Calculated properties

Within r2SCAN, Sc2In2GaN5 (space group R3m) (+3% uniaxial strain along [0001]) is found to have a calculated smallest direct gap of 1.670 eV. marcasite FeS2 (space group Pnnm) (+0.8% uniaxial strain along [001]) was studied in PBE, where its volume equals 14 Å³/atom. As measured, unstrained FeS2 (Pnnm) has a volume of 13.61 Å³/atom (diffraction). Within PBEsol+D3(BJ), bismuth(III) sulfide (space group R-3m) (+2% [11-20] uniaxial strain) is found to have a calculated band gap of 0.2 eV. In the lab, unstrained Bi2S3 (Pnma) shows a band gap of 1.3 eV (direct). gallium nitride (space group P-6m2) was studied in rVV10, where its elastic constant C33 equals 31.73 GPa, its elastic constant C44 equals 13.37 GPa and its Poisson's ratio (Hill average) equals 0.285. Measurements on GaN (P63mc) find a Poisson's ratio of 0.18 (single crystal, 298 K).